CaHfN2 in R-3m, R-3m configuration by PBEsol -> average volume per atom 12.7 Å³/atom
GaBiTe2 in R-3m by r²SCAN -> average volume per atom 31.0 Å³/atom
SrPbGe2O6 in Fm-3m by HSE06 -> average volume per atom 11.1 Å³/atom
C10H6B2F4N4 in C2/m by r²SCAN+rVV10 -> average volume per atom 10.1 Å³/atom [measured: volume = 11.02 Å³/atom (295 K, diffraction)]
Sr2ScNbO6 in I4/m by MACE-MPA-0 (machine-learned potential) -> average volume per atom 13.6 Å³/atom
W2Mo2CrN5 in P3m1 by PBEsol -> average volume per atom 9.6 Å³/atom
SnCd3STe3 in P3m1 by SevenNet-0 (machine-learned potential) -> average volume per atom 35.2 Å³/atom
Al8N4AsP3 in Cm, +2.25% [010] uniaxial strain by PET-OMAD-S (machine-learned potential) -> average volume per atom 14.9 Å³/atom